Simulation summary

Compound, Symmetry, System, expt., Functional, Remark, Maximum zone-center phonon frequency (no LO-TO splitting) [cm⁻¹]
Mo8SiGe3, P422, -, -, GGA-PBEsol, without LO-TO splitting, 426
NiWO4, P2/c, +3% biaxial strain in the (100) plane, "unstrained NiWO4 (wolframite, monoclinic P2/c): highest zone-centre phonon = 890 cm⁻¹ (powder, Raman spectroscopy)", HISS, not the ground state; without LO-TO splitting, 938
rhombohedral In2Ga2NAs3, #160, -, -, PET-OMat-S (machine-learned potential), without LO-TO splitting, 482
rhombohedral LaInSe2, #160, -, -, r²SCAN, without LO-TO splitting, 153
InGa2Al2As5, I-4m2, "+3% uniaxial strain along [110], other dimensions held", -, SevenNet-0 (machine-learned potential), without LO-TO splitting, 319
cubic CrMn2Ru, #225, -, -, r²SCAN, without LO-TO splitting, 269
rhombohedral KNa2BiBr6, #146, +0.8% biaxial strain in the (0001) plane, -, HSE06, without LO-TO splitting, 161
Ga5P2As2Sb, R3m, -, -, r²SCAN, without LO-TO splitting, 371
monoclinic Ca2ZnC3N6, #12, at 16 GPa, -, r²SCAN, without LO-TO splitting, 2179
RbBiCl3F, Cm, -, -, r²SCAN, without LO-TO splitting, 272
tetragonal Zr8In, #139, -, -, GGA-PBEsol, without LO-TO splitting, 180
TeSe2, C2, -3% uniaxial strain along [010], -, HSE06+D3, doubtful: the cell may not be fully relaxed; without LO-TO splitting, 237
rhombohedral AlBP2, #160, at 6 GPa, -, GGA-PBEsol, without LO-TO splitting, 735
MnCu8, I4/mmm, -, -, MACE-MPA-0 (machine-learned potential), not the ground state; without LO-TO splitting, 212
monoclinic strontium gallate (SrGa2O4), #4, on the lattice of SrAl2O4, -, r²SCAN, without LO-TO splitting, 830
tetragonal NbRuPtAl, #119, -, -, GGA-PBEsol, without LO-TO splitting, 321
tetragonal ZrVAl2, #123, -, -, HSE06, without LO-TO splitting, 339
LiInS2, R3m, -, "LiInS2 (Pna21): highest zone-centre phonon = 400.4 cm⁻¹ (single crystal, polarized infrared reflectivity fit)", GGA-PBEsol, without LO-TO splitting, 417
tetragonal ordered In0.75Al0.25Sb, #121, -, -, HSE06, without LO-TO splitting, 303
tetragonal ordered BeS0.5Se0.5, #115, at 4 GPa, -, GGA-PBEsol, without LO-TO splitting, 659
rhombohedral Sb4Te3, #166, at 1.5 GPa, -, r2SCAN+D3(BJ), without LO-TO splitting, 179
BeCd3SeTe3, Pmm2, -, -, r²SCAN, without LO-TO splitting, 422
rhombohedral magnesium sulfide (MgS), #160, -, MgS (Fm-3m): highest zone-centre phonon = 240 cm⁻¹ (infrared spectroscopy), vdW-DF-C09, without LO-TO splitting, 372
rhombohedral ordered In0.8Al0.2P0.2As0.8, #160, -2% uniaxial strain along [11-20], -, r²SCAN, without LO-TO splitting, 364